Calculated properties

compound  symmetry  case  experiment  theory  remark  volume per atom [Å3/atom]
W4SeTe7  Cm  -  -  rVV10  -  26.0
Sr2Ag3In  Cm  at 2 GPa  -  vdW-DF2  -  28.1
hexagonal Ti3MoN4  P-6m2, no. 187  -  -  DFT-HSE06  -  9.6
monoclinic Li3ClIBr  Cc, no. 9  -  -  DFT (LDA)  -  23.9
tetragonal Ta5Hg  P4/mmm, no. 123  -  -  DFT-r2SCAN  -  18.5
rhombohedral CdHg4S4Se  R3m, no. 160  -  -  PBEsol+D3(BJ)  -  25.7
rhombohedral InAl4N5  R-3m, no. 166  12 GPa  -  DFT-PBEsol  -  8.7
monoclinic CoC2N2S2  C2/m, no. 12  -  volume 16.72 Å³/atom (300 K, diffraction)  r²SCAN+rVV10  -  16.1
D03-ordered Fe3Al  -  (111) plane strained biaxially by +3.6%  -  MEAM (force field)  -  12.6
rhombohedral In4Ga3P3As4  R3m, no. 160  -  -  DFT-r2SCAN  -  24.9
monoclinic Sn2Ge3Se2TeS2  Cm, no. 8  -  -  DFT (LDA)  -  23.4
Sr2ZnCd3Ge2Si2  C2  -  -  DFT-PBEsol  -  21.7
cubic Zr3Sn  Pm-3m, no. 221  -  Zr3Sn (Pm-3n): volume 22.31 Å³/atom (diffraction)  SCAN+rVV10  -  21.9
monoclinic Na3LiSr2O4  Cm, no. 8  (100) plane strained biaxially by -2%  -  DFT-r2SCAN  -  14.2
monoclinic Ga2AlP2As  Cm, no. 8  -  -  DFT-PBEsol  -  21.0
GeSc2Te4  R-3m  -  -  DFT (LDA)  -  27.5
AuNCO  Cmcm  -  -  DFT (LDA)  doubtful: it relaxed to a cell whose proportions differ from the given one's by over 8%  13.9
tetragonal AgPdZn2  P4/mmm, no. 123  -  -  DFT-PBEsol  -  14.4
tetragonal CuAlSe2  P42/m, no. 84  -  CuAlSe2 (I-42d): volume 21.54 Å³/atom (diffraction)  DFT-PBEsol  -  24.8
hexagonal Y3PdIn2Al3  P-62m, no. 189  -  -  SevenNet-l3i5 (machine-learned potential)  -  22.1
trigonal Zn4SSeTe2  P3m1, no. 156  -  -  DFT-r2SCAN  -  24.8
monoclinic Hf3SnS8  P2, no. 3  -  -  PET-OMAD-S (machine-learned potential)  -  21.5
hexagonal BaMgPH  P63mc, no. 186  (0001) plane strained biaxially by -3%  -  DFT-HSE06  -  22.1
La2IrTe  R-3m  -  -  DFT-r2SCAN  -  30.4